DFT results

B1 ClRb was studied in PBE, where its volume equals 37.4 Å³/atom. Measurements on it find a volume of 35.63 Å³/atom (diffraction).